First-principles data

1. BaYCuSe3 (P21/m): r²SCAN+SOC (remark: doubtful: it includes the strain energy of another functional's geometry) formation enthalpy -1.8 eV per atom
2. Sr$_3$CaO$_4$ (Pm$\bar{3}$m): HSE formation enthalpy -2.8 eV per atom
3. Ta$_2$Mo$_5$C$_3$N$_4$ (P$\bar{6}$m2): r²SCAN formation enthalpy -0.4 eV per atom
4. Cs$_2$Sr$_2$PAs (P4mm): optB86b-vdW (remark: doubtful: it includes the strain energy of another functional's geometry) formation enthalpy -0.8 eV per atom
5. CoNi$_4$Al$_3$ (Cmmm): SevenNet-0 (machine-learned potential) formation enthalpy -0.5 eV per atom
6. Na$_6$LaLuAs$_4$ (C2/m): PET-OMAD-S (machine-learned potential) formation enthalpy -0.6 eV per atom
7. UB$_2$O$_6$ (C2/c): r²SCAN+D3(BJ) formation enthalpy -2.9 eV per atom; vs experiment: formation enthalpy -2543 kJ/mol (298.15 K, reaction calorimetry)
8. Y$_6$Ru$_5$Ag (Immm): r²SCAN+D3(BJ)+SOC (remark: doubtful: it includes the strain energy of another functional's geometry) formation enthalpy -0.4 eV per atom